| crystal | space group | case | method | remark | result | measured |
|---|---|---|---|---|---|---|
| Sr2ZrGeO6 | Fm-3m | on the lattice of Sr2ZrSnO6 | r2SCAN meta-GGA | - | mean NN distance 2.173 Å; mean Ge-site bond distance (CN = 6) 1.968 Å | - |
| ScTeCl | - | isolated sheet, with the lattice vectors of GaTeCl | DFT (PBEsol) | - | electron affinity χ 5.27 eV | - |
| HgInGaTe4 | I-4 | +1.5% biaxial strain in the (001) plane | DFT (PBE) | without LO-TO splitting | highest-frequency Γ mode without LO–TO splitting 193 cm^-1 | - |
| ZnAl$_{2}$ZrN$_{4}$ | Pm | - | DFT (PBEsol) | - | distance from zinc to the closest atom in its first coordination shell 2.008 Å; first-shell Zn bond distance (max.) 2.037 Å | - |
| HfSn3O8 | P2/m | - | PBEsol+U | - | electron effective mass m* 0.21 mₑ | - |
| GeSc$_{2}$S$_{2}$Te$_{2}$ | I$\bar{4}$m2 | - | DFT-LDA | - | electron effective mass m* 0.47 mₑ | - |
| Co$_{6}$HfSiGe$_{5}$ | P6mm | - | PET-OMat-S (machine-learned potential) | without LO-TO splitting | highest-frequency Γ mode without LO–TO splitting 401 cm^-1 | - |
| Ti$_{2}$InN MAX phase | - | - | r2SCAN meta-GGA | - | electronic density of states near the Fermi level (within about 0.2 eV) 0.533 states/eV per atom | - |
| Al2GaInS5O | P1, #1 | ε_biax = -1.5% in the (001) plane | DFT (PBEsol) | - | first-shell In bond distance (max.) 2.610 Å; strain perpendicular to the (001) plane 0.977 % | - |
| Cu$_{3}$SbSe$_{4}$ | R3m | - | DFT (PBE) | - | electronic density of states near the Fermi level (within about 0.2 eV) 0.599 states/eV per atom | - |
| Sn$_{3}$PtS$_{6}$Se$_{2}$ | Cm | - | GW (G0W0@PBE) | - | calculated direct gap E$_{g}$,dir 1.271 eV | - |
| C3Si2 | R3m | - | GFN1-xTB (tight binding) | - | mean atomic volume 10.3 Å3/atom | - |
| MgSc$_{4}$CdAl$_{2}$ | R$\bar{3}$m | -1% (10$\bar{1}$0) biaxial strain | DFT-LDA | - | strain perpendicular to the (10$\bar{1}$0) plane 0.625 % | - |
| LaYSc$_{2}$O$_{6}$ | P$\bar{3}$m1 | - | DFT (PBEsol) | - | unit-cell edge length a 3.644 Å; c-axis length 12.21 Å; ρ 4.892 g/cm³; mean NN distance 2.105 Å | - |
| Co$_{3}$Ni$_{4}$Ge$_{4}$ | P3m1 | +0.5% (11$\bar{2}$0) biaxial strain | DFT (PBEsol) | - | electronic density of states near the Fermi level (within about 0.4 eV) 0.843 states/eV per atom; strain energy 0.489 meV atom⁻¹; mean in-plane stress σ$_{∥}$ (positive = tensile) 1.319 GPa | - |
| Nb$_{2}$WMoSe$_{8}$ | Pmm2 | (010) plane strained biaxially by +1%, remaining dimensions unchanged | rev-vdW-DF2 | - | calculated bandgap energy 0.00 eV | - |
| ZrTaInC | P$\bar{6}$m2 | - | DFT (PBEsol) | - | mean atomic volume 16.3 Å3/atom | - |
| WRuIr$_{2}$O$_{8}$ | Cmmm | - | r2SCAN meta-GGA | - | electronic density of states near the Fermi level (within about 0.4 eV) 0.326 states/eV per atom | - |
| K$_{2}$MnCoF$_{6}$ | P4/mmm | - | DFT-LDA | not the ground state; doubtful: it includes the strain energy of another functional's geometry | formation energy per atom -2.59 eV atom⁻¹ | - |
| AgAuCuIn | P3m1 | - | PET-MAD-S 1.6 (machine-learned potential) | - | lowest Γ-point phonon frequency excluding acoustic modes (imaginary reported as negative) 49.97 cm^-1 | - |
| V$_{2}$TaMoO$_{8}$ | Cmmm | - | MS2 | - | electronic density of states near the Fermi level (within about 0.4 eV) 0.232 states/eV per atom; spin polarization around the Fermi energy 89.85 %; largest on-site spin moment 1.591 Bohr magnetons | - |
| NbMnN | I41md | +2% biaxial strain in the (001) plane | DFT (PBEsol) | - | mean atomic volume 11.5 Å3/atom | - |
| NiZrF$_{6}$ | Fm$\bar{3}$m | - | DFT (PBE) | - | mean atomic volume 16.4 Å3/atom | - |
| Hf$_{3}$BC$_{2}$ | I4/mmm | - | rev-vdW-DF2 | - | calculated bandgap energy 0.00 eV | - |
| SnSSe | C2/m | [010] axis strained by +2%, remaining dimensions unchanged | DFT-LDA | - | strain energy 3.180 meV atom⁻¹; uniaxial stress (tension positive) 2.226 GPa | - |
| Zr$_{2}$TiVC$_{4}$ | Pmmm | +1% [100] uniaxial strain | DFT (PBE) | - | first-shell C bond distance (max.) 2.298 Å; mean transverse normal strain -0.208 % | - |
| half-Heusler MnPdSb | F$\bar{4}$3m | antiferromagnetic order between adjacent (001) planes | DFT (PBE) | - | mean atomic volume 20.2 Å3/atom | MnPdSb (F-43m): volume 20.16 Å³/atom (diffraction) |
| delafossite AuAlO$_{2}$ | R$\bar{3}$m | relaxed from R$\bar{3}$m | DFT (PBEsol) | - | unit-cell edge length a 2.898 Å; c-axis length 18.26 Å; ρ 9.601 g/cm³; mean NN distance 1.966 Å; shortest distance between gold and a neighbouring atom 2.098 Å | - |
| GeSb2O6 | R3 | - | DFT (PBEsol) | without LO-TO splitting | highest-frequency Γ mode without LO–TO splitting 702 cm^-1 | - |
| Ge$_{2}$Ga$_{2}$Te$_{5}$ | P$\bar{3}$m1 | (0001) plane strained biaxially by +2%, remaining dimensions unchanged | rev-vdW-DF2 | - | mean in-plane stress σ$_{∥}$ (positive = tensile) 1.837 GPa | - |
| MgAl | Imma | - | DFT (PBE) | - | electronic density of states near the Fermi level (within about 0.4 eV) 0.421 states/eV per atom | - |
| Mg$_{2}$Ta$_{2}$VO$_{8}$ | C2/c | - | PBE+U | - | largest on-site spin moment 2.670 Bohr magnetons | - |